Computed values

Compound	Symmetry	System	Method	Remark	Result	experiment
monoclinic HfO2 (010) surface	-	7.7 Å thick film	r2SCAN	-	ionization potential 3.9 eV	-
β-Sn3N4	P63/m, #176	-	PBEsol	-	formation energy 0.2 eV/atom	-
TiZrBa2O6	Amm2, #38	Ga substitutional on Ti (Ga_Ti), 1 of 4 replaced	RPBE	doubtful	net spin moment of the cell 0.350 μB; largest spin moment on one atom 0.040 μB	-
SnGe2O6	C2, #5	Bi substitutional on Sn (Bi_Sn), 1 of 4 replaced	RPBE	doubtful: it includes the strain energy of another functional's geometry	substitution energy 2.1 eV	-
NiPdGe2 (100) surface	Pmn21, #31	8.8 Å thick film	PBE	-	work function 4.6 eV	-
SnZrBa2O6	P4/mmm, #123	-	PBEsol	-	static dielectric constant 31	-
NiPdGeSi	Pmn21, #31	-	PBE	-	density of states within about 0.2 eV of the Fermi level 0.281 states/eV per atom	-
phase III Na2SO4	-	-	HSEsol	-	theoretical band gap 6.9 eV	-
TaNbS4	P2/m	sheet, 1 layer	RPBE	doubtful: it includes the strain energy of another functional's geometry	formation energy -0.9 eV/atom	-
NbIr3	Pm-3m	(111) surface, 6.8 Å film	PBE	-	surface energy 2.6 J/m2	-
SnS2	Fd-3m	(001) surface, 7.9 Å film	PW91	-	ionization potential 6.0 eV	SnS2 (2H polytype, hexagonal layered, P-3m1): ionisation energy = 6.44 eV (single crystal, (001) face, 300 K, XPS valence band and secondary electron cut-off)
Pb3ZrTi2O9	Pmm2	neutral Pb vacancy (site 1 of 2), 30-atom cell	PBE	-	mean outward shift of the defect site's first shell of neighbours 0.125 Å; largest shift of a host atom 0.733 Å	-
W2SSe3	P3m1, #156	neutral Se vacancy (V_Se) (site 3 of 3), 24-atom simulation cell, with respect to the elemental phases	PET-OMat-S (machine-learned potential)	doubtful: it includes the strain energy of another functional's geometry	formation energy 2.7 eV	-
In2Zn (101) surface	I4/mcm, #140	4.3 Å thick film	LDA	-	density of states within about 0.2 eV of the Fermi level 0.610 states/eV per atom	-
B2AlN3 (100) surface	I-4m2, #119	6.8 Å thick film	PET-OMat-S (machine-learned potential)	-	surface energy 2.0 J/m2	-
Pb2SeTe (010) surface	Pmc21, #26	7.5 Å thick film	PBEsol	-	surface energy 0.3 J/m2	-
CuAu-ordered AgInSe2	P-4m2	-	PBEsol	-	theoretical band gap 0.0 eV	AgInSe2 (chalcopyrite, I-42d): band gap = 1.24 eV (300 K)
orthorhombic MgGeN2 (010) surface	Pna21, #33	16.6 Å thick film	PBEsol	-	surface energy 1.8 J/m2	-
wurtzite CdS	P63mc, #186	neutral Cd vacancy (V_Cd), calculated in a cell of 36 atoms	PBEsol	doubtful: the moment doesn't fit the electron count, so bands are partly filled on this k-mesh	theoretical widest gap near the Fermi level 1.186 eV; theoretical gap between filled and empty levels 0.000 eV	undoped CdS (P63mc): band gap = 2.4 eV (295 K)
In5P3AsSb (11-20) surface	R3m, #160	6.5 Å thick film	PET-MAD-S 1.6 (machine-learned potential)	-	surface energy 0.6 J/m2	-
2H-WTe2	P63/mmc	Sb substituting for Te, 1 in 16	LDA	doubtful: it includes the strain energy of another functional's geometry	substitution energy 1.1 eV	-
α-MoTe2	-	-	HSE06@PBE	-	theoretical band gap 1.1 eV	band gap = 0.83 eV (2H hexagonal)
orthorhombic ZnGeN2	Pna21	(100) surface, 8.2 Å film	HSE06@PBE	-	theoretical smallest direct gap 2.314 eV	bulk ZnGeN2 (orthorhombic, Pna21): band gap = 3.3 eV (direct)
OsCo2	C2/c, #15	-	PBEsol	-	volume 11 Å³/atom	-
Ga2SeS	Cm	sheet, 2 layers	r2SCAN+D3(BJ)	doubtful	hole mass (harmonic mean over directions) 2.883 m_e	-
In2NAs	R3m	(11-20) surface, 5.8 Å film	PBEsol	-	ionization potential 4.8 eV	-
W4BO	I-4m2	-	PET-OMat-S (machine-learned potential)	-	volume 14 Å³/atom	-
CuRb3O2	P21/c, #14	Cs substitutional on Rb (Cs_Rb) (site 2 of 3), 1 of 12 replaced	PBEsol	-	substitution energy 0.0 eV	-
Ga2InAs3 (110) surface	Cmc21, #36	4.0 Å thick film	PBEsol	-	surface energy 0.5 J/m2	-
VMnO4	Pmn21, #31	-	WC	-	density of states within about 0.4 eV of the Fermi level 0.331 states/eV per atom; spin polarisation near the Fermi level 79.17 %; largest spin moment on one atom 2.797 μB	-
SnGe3I8	R-3m, #166	-	GLLB-SC	-	theoretical band gap 2.8 eV	-
SnGeSi	P3m1, #156	neutral Cu in an interstitial position (Cu_i), calculated in a cell of 24 atoms	LDA	-	density of states within about 0.4 eV of the Fermi level 0.143 states/eV per atom	-